Calculated properties

Task: estimate the r²SCAN+D3(BJ) result for monoclinic ZnN6 (P21/c) (uniaxial [010] strain of +0.75%).
Answer: a-axis lattice constant 3.439 angstrom, length of lattice vector b 16.22 angstrom, lattice parameter c 7.287 angstrom, D_calc 2.625 g/cc, ⟨dNN⟩ 1.278 angstrom and shortest Zn–neighbor distance in the first coordination shell 1.975 angstrom
In the lab, ZnN6 (P21/c) shows a = 3.459, b = 16.261 Å (experimental cell quoted from ICSD 430428, on the paper's own axes).

Q: What does SevenNet-0 (machine-learned potential) give for Sc2HfTe4 (Cmmm) (+2% biaxial strain in the (001) plane) (remark: without LO-TO splitting)?
A: The highest phonon wavenumber at q = 0 (without LO–TO splitting) is 176 1/cm.

Q: What does HSE06 give for trigonal CdHgZnS3 (P3m1)?
A: The computed smallest valence-to-conduction band gap at the same k-point is 1.547 eV.

Task: estimate the optB86b-vdW result for HfSc2B6 (P6/mmm).
Answer: V/N 9.9 Å³ per atom